DFT results

WN [Pnma]
functional: PET-OMAD-S (machine-learned potential)
V/N: 10.0 Å³ per atom
experimental value: WN (P-6m2): volume = 10.23 Å³/atom (diffraction)

3R-copper aluminum oxide, under uniaxial strain of -2% in the [0001] direction
functional: r2SCAN
V/N: 9.8 Å³ per atom
experimental value: unstrained CuAlO2 (R-3m): volume = 10.04 Å³/atom (diffraction)

rhombohedral chromium gallium carbide (Cr2GaC) [R3m, rhombohedral]
functional: PBEsol
calculated band gap: 0.00 eV
experimental value: Cr2GaC (Cr2AlC type, P63/mmc): band gap = 0 eV (a metal, no gap)

CaLa2Zn3 [P4/mmm]
functional: N12
E_form: -0.24 eV per atom

hexagonal RbAgTe [P6_3/mmc, hexagonal]
functional: GAM
remark: without LO-TO splitting
ω_max(Γ): 101 1/cm

Lu2HfO5 [C2/c]
functional: r2SCAN
frequency of the lowest Γ-point optical mode (negative values denote imaginary frequencies): 83.34 1/cm

rhombohedral ordered MnS0.25Te0.75 [R3m, rhombohedral]
functional: r2SCAN
remark: not the ground state
crystal density: 4.434 g/cc
average nearest-neighbor distance: 2.634 Å
lattice parameter along the a axis: 4.368 Å
c-axis lattice parameter: 43.15 Å
mean bond length between the Mn site and its 4 nearest neighbours: 2.688 Å

tetragonal ordered Zn0.4Mg0.6Te [I-4m2, tetragonal]
functional: PET-OMAD-S+D3(BJ) (machine-learned potential)
E_form: -0.56 eV per atom

B20 cobalt monogermanide [P2_13, cubic]
functional: HISS
remark: without LO-TO splitting
ω_max(Γ): 321 1/cm

tetragonal MgTl2SiTe4 [I-42m, tetragonal], under uniaxial strain of +1.5% in the [100] direction
functional: r2SCAN
V/N: 32.7 Å³ per atom

orthorhombic MgAu2SiSe4 [Pmn2_1, orthorhombic]
functional: HSE06
bulk modulus B0: 13 GPa

galena (PbS) [Fm-3m]
functional: rVV10
V/N: 27.5 Å³ per atom
experimental value: volume = 25.86 Å³/atom (120 K, diffraction)